First-principles data

1. tetragonal Ag₂AuIn (P4/mmm): HISS density of states within about 0.2 eV of the Fermi level 0.212 states/eV per atom, mean Fermi velocity 15.03 10⁵ m/s, shear modulus (Hill average) 17.93 GPa, Young's modulus (Hill average) 50.70 GPa, elastic constant C11 110.5 GPa, elastic constant C12 106.4 GPa
2. triclinic ordered AgHgPSe₃.₅S₀.₅ (P1): r2SCAN mean electronic relative permittivity 8.100, long-wavelength refractive index (mean over directions) 2.846
3. AgInTe2 (R-3m): r2SCAN volume 27.2 Å³/atom; vs experimental value: AgInTe2 (I-42d): volume 33.02 Å³/atom (diffraction)
4. trigonal BaLuO₆I (P312): HSE06 calculated smallest direct gap 4.297 eV
5. orthorhombic In₂SiO₅ (Cmcm): PBEsol mean electron effective mass 0.26 m_e
6. tetragonal ordered Ta₀.₅Nb₀.₅Ru (P4/mmm): rSCAN density of states within about 0.2 eV of the Fermi level 0.811 states/eV per atom, mean Fermi velocity 4.222 10⁵ m/s
7. α-tin monosulfide (Pnma), under biaxial strain of -3% in the (001) plane: MACE-MPA-0 (machine-learned potential) volume 25.6 Å³/atom; vs experimental value: unstrained SnS (Pnma): volume 24.31 Å³/atom (diffraction)
8. tetragonal AuSn₂In (I4̄m2): HSE06 density of states within about 0.2 eV of the Fermi level 0.346 states/eV per atom, mean Fermi velocity 12.07 10⁵ m/s
9. orthorhombic Pt₂Ni₂CuRu₃ (Fmmm), under biaxial strain of -2% in the (001) plane: PET-MAD-S 1.6 (machine-learned potential) energy relative to the unstrained cell 11.45 meV/atom, mean in-plane stress, positive in tension -7.454 GPa
10. BaCuAs (P-6m2): rSCAN formation energy -0.87 eV/atom
11. orthorhombic ScSbO₄ (Cmmm): HSE06 calculated band gap 3.38 eV
12. tetragonal ordered SrS₀.₂₅Se₀.₇₅ (P4/mmm): HSE06 volume 30.0 Å³/atom
13. trigonal ordered Zr₁.₅Ti₀.₅VC₃ (P3m1), with the lattice vectors of Ta₃TiV₂C₆: r2SCAN mean distance to the nearest neighbour 2.160 Å, mean distance from the Zr site to its 6 nearest neighbours 2.242 Å
14. cubic TiAuIn (F4̄3m), under biaxial strain of +3% in the (001) plane: PBEsol energy relative to the unstrained cell 16.32 meV/atom, mean in-plane stress, positive in tension 4.334 GPa
15. CdZn4S2Te3 (Cm): SOGGA mean electron effective mass 0.10 m_e
16. hexagonal AuCrO₂ (P6₃/mmc): r2SCAN (remark: not the ground state) largest spin moment on one atom 2.603 μB
17. monoclinic Rb₂KTlCl₄ (P2/m): r2SCAN+SOC volume 34.1 Å³/atom
18. ZnNi2Sb (Fm-3m), on the lattice of MgNi2Sb: r2SCAN (remark: without LO-TO splitting) highest zone-center phonon frequency 156 cm-1
19. tetragonal CuHg₂GaTe₄ (I4̄): PBEsol bulk modulus 48 GPa
20. CuAu-I-type MnPd, uniaxial [110] strain of -0.75%: LDA (VWN) density of states within about 0.4 eV of the Fermi level 0.598 states/eV per atom, largest spin moment on one atom 3.797 μB; vs experimental value: unstrained MnPd (CuAuI type, P4/mmm): ordered moment 4.4 μB (for Mn, 298 K, neutron diffraction)
21. tetragonal Na₄GaI₅ (I4/m): MACE-MPA-0 (machine-learned potential) volume 35.5 Å³/atom
22. orthorhombic ordered Mg₀.₅Cd₀.₂₅Zn₀.₂₅Te₀.₂₅Se₀.₇₅ (Pmm2): LDA mean electron effective mass 0.13 m_e
23. rhombohedral CdGaAsSe (R3m): r2SCAN formation energy -0.56 eV/atom
24. 2H-AgGaO2 (P63/mmc): DD-PBE0 calculated band gap 1.99 eV; vs experimental value: AgGaO2 (R-3m): optical gap 2.38 eV (optical onset)
25. cubic nickel disilicide (Fm3̄m), under biaxial strain of +2.25% in the (110) plane: TPSS volume 13.4 Å³/atom; vs experimental value: unstrained NiSi2 (Fm-3m): volume 13.17 Å³/atom (diffraction)
26. tetragonal yttrium nickel borocarbide (I4/mmm), under biaxial strain of -1.2% in the (100) plane: LDA density of states within about 0.2 eV of the Fermi level 0.468 states/eV per atom
27. trigonal Mg₆IrCu₂ (P3̄m1): r2SCAN formation energy -0.08 eV/atom
28. tetragonal TaNi₆In (P4/mmm): r2SCAN density of states within about 0.2 eV of the Fermi level 0.191 states/eV per atom
29. tetragonal TaVCrRu (P4mm): MACE-MPA-0 (machine-learned potential) bulk modulus 252 GPa
30. YLa (P-3m1): PBEsol elastic constant C44 13.12 GPa, Drude plasma energy (mean over directions) 3.795 eV, Drude plasma energy (in the basal plane) 3.708 eV, Drude plasma energy (along c) 3.965 eV, resistivity times mean free path, ρλ (mean over directions) 11.15 10⁻¹⁶ Ω m², resistivity times mean free path, ρλ (in the basal plane) 12.08 10⁻¹⁶ Ω m²
31. monoclinic Rb₄HClBr₂ (P2/m), uniaxial [001] strain of -3%: HSE06 volume 37.3 Å³/atom
32. tetragonal MgCuTeF (P4/nmm): HSE06 calculated smallest direct gap 1.111 eV, shear modulus (Hill average) 8.88 GPa, Young's modulus (Hill average) 25.55 GPa, elastic constant C11 115.0 GPa, elastic constant C12 50.07 GPa, elastic constant C13 45.75 GPa